DFT results

HSE06+D3 predicts that 8H hexagonal perovskite LiBa₄Ta₃O₁₂ has a calculated bandgap energy of 4.74 eV.
G0W0 from HSE06 predicts that rhombohedral tetracesium lead hexabromide (geometry optimized at the r²SCAN+rVV10 level) has a calculated bandgap energy of 6.37 eV. Experiment gives it an optical gap of 3.94 eV (single crystal, 295 K, optical absorption).
r2SCAN0 predicts that Tl4CdI6 (space group P4/mnc) has a calculated bandgap energy of 3.69 eV. In the lab, it shows a band gap of 2.8 eV.
r2SCANh gives sillenite-type Bi₁₂TiO₂₀ a calculated bandgap energy of 3.57 eV. Measurements on it find a band gap of 3.1 eV (optical absorption edge).
r2SCANh predicts that Ag5IO6 (space group R-3c) has a calculated bandgap energy of 0.97 eV. In experiments on it, the band gap is 1.4 eV (optical).
G0W0 from PBE predicts that HgIn2S4 (space group Fd-3m) (on the r2SCAN structure) has a calculated bandgap energy of 1.18 eV. Experiment gives it a band gap of 2.0 eV (spinel, 300 K, direct, optical).
PBE0 predicts that rock-salt calcium oxide (using the r²SCAN-relaxed structure) has a calculated bandgap energy of 6.05 eV. In the lab, it shows a band gap of 7.0 eV (NaCl type, approximate value).
rev-vdW-DF2 gives CaPtO3 (space group Cmcm) a calculated bandgap energy of 1.22 eV.
r2SCANh predicts that rock-salt rubidium chloride has a calculated bandgap energy of 6.25 eV. Measurements on it find a band gap of 8.2 eV (rocksalt, 80 K, direct, Γ15(3/2)-Γ1 interband threshold, optical absorption).
LAK gives α-Sn (space group Fd-3m) (on the r2SCAN structure) a calculated bandgap energy of 0.00 eV. In the lab, Sn (Fd-3m) shows a band gap of 0.0 eV (α (gray tin), zero-gap).
PBE0 predicts that RbPb₂Br₅ (space group I4/mcm) has a calculated bandgap energy of 4.57 eV. As measured, it has an optical gap of 3.36 eV (tetragonal (NH4)Pb2Br5 type, powder, 300 K, diffuse reflectance UV-Vis).
HSE06 hybrid DFT gives Zn₃In₂S₆ (space group P3m1) (geometry optimized at the r²SCAN+rVV10 level) a calculated bandgap energy of 0.79 eV. In experiments on it, the band gap is 2.8 eV (optical absorption).